First-principles data

We ran r2SCAN meta-GGA on NaSbB6O12 (No. 147) and found that its clamped-ion dielectric permittivity ε(∞) is 2.33.
We ran r2SCAN meta-GGA on half-Heusler ScNiSb (No. 216) and found that its clamped-ion dielectric permittivity ε(∞) is 16.63, its lowest optical phonon frequency ω_opt(Γ) is 200 cm⁻¹ and its maximum zone-center phonon frequency with LO-TO splitting is 265 cm⁻¹.
We ran r2SCAN meta-GGA on Ag2TaVO6 (Pmc21) and found that its clamped-ion dielectric permittivity ε(∞) is 6.11, its wavenumber of the softest optical phonon is 37 cm⁻¹, its maximum zone-center phonon frequency with LO-TO splitting is 910 cm⁻¹, its greatest of the three principal refractive indices is 2.62 and its largest principal Born effective charge of Ta is 9.24 e.
When CsRb2BiF6 (cesium rubidium bismuth fluoride) (No. 47) is calculated with HSE06 hybrid DFT, the clamped-ion dielectric permittivity ε(∞) is 2.30, the wavenumber of the softest optical phonon is -42 cm⁻¹ and the phonon ω_max is 369 cm⁻¹.
We ran r2SCAN meta-GGA on CsIF (I4/mmm) and found that its clamped-ion dielectric permittivity ε(∞) is 2.98, its lowest optical phonon frequency ω_opt(Γ) is 30 cm⁻¹, its maximum zone-center phonon frequency with LO-TO splitting is 275 cm⁻¹, its lowest polar transverse optical phonon frequency ω_TO is 53 cm⁻¹ and its static birefringence is 1.78.
We ran r2SCAN meta-GGA on Na2GeO3 (No. 36) and found that its clamped-ion dielectric permittivity ε(∞) is 2.57, its wavenumber of the softest optical phonon is 136 cm⁻¹, its maximum zone-center phonon frequency with LO-TO splitting is 867 cm⁻¹ and its inverse effective dielectric constant (1/ε_∞ − 1/ε_0) is 0.213.
When high-temperature LiBH4 is calculated with r2SCAN meta-GGA, the clamped-ion dielectric permittivity ε(∞) is 2.36, the lowest optical phonon frequency ω_opt(Γ) is -258 cm⁻¹ and the maximum zone-center phonon frequency with LO-TO splitting is 2563 cm⁻¹.
We ran r2SCAN meta-GGA on RbAgTa2O6 (rubidium silver tantalum oxide) (No. 225) and found that its clamped-ion dielectric permittivity ε(∞) is 5.46, its wavenumber of the softest optical phonon is -74 cm⁻¹ and its maximum zone-center phonon frequency with LO-TO splitting is 921 cm⁻¹.
When BaHf(BO3)2 (No. 167) is calculated with r2SCAN meta-GGA, the clamped-ion dielectric permittivity ε(∞) is 3.19, the lowest optical phonon frequency ω_opt(Γ) is 49 cm⁻¹ and the maximum zone-center phonon frequency with LO-TO splitting is 1405 cm⁻¹.
When BeSO4 (P-43n) is calculated with r2SCAN meta-GGA, the clamped-ion dielectric permittivity ε(∞) is 2.06.
When Rb12Zr6AsF33 (No. 1) is calculated with r2SCAN meta-GGA, the clamped-ion dielectric permittivity ε(∞) is 2.47, the wavenumber of the softest optical phonon is 23 cm⁻¹, the maximum zone-center phonon frequency with LO-TO splitting is 586 cm⁻¹, the largest principal Born effective charge of Zr is 6.61 e and the greatest of the three principal refractive indices is 1.70.
We ran r2SCAN meta-GGA on LiSbF6 (No. 148) and found that its clamped-ion dielectric permittivity ε(∞) is 2.03, its wavenumber of the softest optical phonon is 103 cm⁻¹, its maximum zone-center phonon frequency with LO-TO splitting is 700 cm⁻¹ and its vibrational frequency of lithium moving in phase with its own copies is 336 cm⁻¹.
We ran DFT (PBEsol) on α-Li2O and found that its clamped-ion dielectric permittivity ε(∞) is 2.94, its lowest optical phonon frequency ω_opt(Γ) is 444 cm⁻¹, its maximum zone-center phonon frequency with LO-TO splitting is 706 cm⁻¹ and its inverse effective dielectric constant (1/ε_∞ − 1/ε_0) is 0.205. In the lab, it shows an electronic permittivity of 2.68 (infrared reflectivity).
When smithsonite (ZnCO3) (No. 167) is calculated with HSE06 hybrid DFT, the clamped-ion dielectric permittivity ε(∞) is 3.08, the lowest optical phonon frequency ω_opt(Γ) is 150 cm⁻¹ and the maximum zone-center phonon frequency with LO-TO splitting is 1623 cm⁻¹.
We ran r2SCAN meta-GGA on KLiP2O6 (No. 14) and found that its clamped-ion dielectric permittivity ε(∞) is 2.29.
We ran r2SCAN meta-GGA on SiO2 (No. 12) and found that its clamped-ion dielectric permittivity ε(∞) is 2.39. In the lab, SiO2 (amorphous) shows an electronic permittivity of 2.15 (high-frequency dielectric constant).